Simulation summary

1. Mo2CuNi (Pmm2), on the lattice of Mo2IrNi: OFR2 density of electronic states g(E) within roughly 0.2 eV on either side of the Fermi level 0.822 states/eV per atom, mean Fermi velocity ⟨vF⟩ 3.044 10⁵ m/s
2. Cd2Mg2S3Se (Amm2): LAK calculated energy band gap 2.5 eV
3. YCoSi (P4/nmm): HISS (remark: doubtful: it relaxed to a cell whose proportions differ from the given one's by over 8%) atomic volume 19 Å³/atom
4. LaIr2 (Fd-3m): PBEsol lowest ω_opt(Γ) (< 0 if imaginary) 57.20 cm-1
5. CaY2TiO6 (R3): MS-PBEl atomic volume 14 Å³/atom
6. CaYAgTe3 (Cmcm): r²SCAN (remark: doubtful) static εr 20
7. SnGe5P6 (Cm): r2SCAN+D3(BJ) (remark: without LO-TO splitting) ω_max(Γ) 380 cm-1
8. SnGeSe4 (C2), uniaxial strain ε = -3% along [100]: PET-OMat-S (machine-learned potential) atomic volume 32 Å³/atom
9. Sr2Fe2OS2F2 (I4/mmm): HSE06 maximum atom-resolved spin moment 3.499 μB; vs experimental value: ordered moment = 3.3 μB (for Fe, give or take 0.1, taking the structure to be a non-collinear two-k one, at 12 to 20 K, by neutron diffraction, on a powder)
10. Mg3Zn2O5 (I4/mmm), applied [001]–[100] shear of +5.4%: PET-MAD-S 1.6+D3(BJ) (machine-learned potential) ΔE vs. the undeformed cell 10.38 meV atom⁻¹, shear stress component 6.600 GPa
11. Fe3PdB2 (Fmm2): PBEsol atomic volume 10 Å³/atom
12. InAsO4 (I-4): PBEsol atomic volume 19 Å³/atom
13. In4AsPSb2 (I-4): PBEsol heat of formation -0.1 eV/atom
14. HfZrO4 (Cmmm), biaxially strained by +1.5% in the (100) plane: PBEsol atomic volume 13 Å³/atom
15. SrLaAgSe3 (Cmcm): r²SCAN lowest ω_opt(Γ) (< 0 if imaginary) 40.04 cm-1, direction-averaged optical dielectric constant 6.345, static refractive index n(0) averaged over directions 2.519
16. WN (P63/mmc): PBEsol atomic volume 10 Å³/atom; vs experimental value: WN (P-6m2): volume = 10.23 Å³/atom (diffraction)